- monoclinic Ge4SSe2Te (Pm), -3% strain along the [010] axis, no transverse cell relaxation: rev-vdW-DF2 calculated minimum direct energy gap 0.686 eV
- jadeite (NaAlSi2O6) (C2/c), -0.75% equibiaxial strain in (001): DFT (PBE) calculated minimum direct energy gap 5.329 eV
- rhombohedral InAlO3 (R32), uniaxial strain ε = +0.75% along [0001]: HSE06@PBE calculated minimum direct energy gap 4.497 eV
- spinel cadmium gallate (Fd-3m): HSE06@PBE calculated minimum direct energy gap 3.308 eV; vs experiment: band gap = 3.5 eV (powder, diffuse reflectance)
- Ga4PAs3 (Pm), at 1.5 GPa: HSE06@PBE calculated minimum direct energy gap 1.567 eV; vs experiment: Ga4PAs3 (alloy, F-43m): band gap = 1.72 eV (film, photoluminescence)
- h-boron nitride, -2.4% equibiaxial strain in (0001): r2SCANh calculated minimum direct energy gap 5.114 eV; vs experiment: BN (hexagonal (layered), P63/mmc): smallest direct gap = 6.42 eV (film, 300 K, photocurrent excitation spectroscopy)
- tetragonal LaBiAl2O6 (I-42m): HSEsol calculated minimum direct energy gap 3.759 eV
- trigonal SnGeSi4 (P3m1), uniaxial strain ε = -1.5% along [1-100]: revPBE (remark: doubtful: the gap is so narrow that the bands may be crossed or inverted) calculated minimum direct energy gap 0.212 eV
- orthorhombic Na12Au2CuAgO8 (Amm2), -1% equibiaxial strain in (001): HSEsol calculated minimum direct energy gap 2.959 eV
- hexagonal KMgBO3 (P63/mmc): r2SCAN+rVV10 calculated minimum direct energy gap 4.991 eV
- orthorhombic AlB3N2As2 (Pmm2), cell parameters taken from AlB3N2P2: optB88-vdW calculated minimum direct energy gap 1.168 eV
- hexagonal gold(I) chloride (AuCl) (P63mc): r2SCAN+D4 calculated minimum direct energy gap 0.415 eV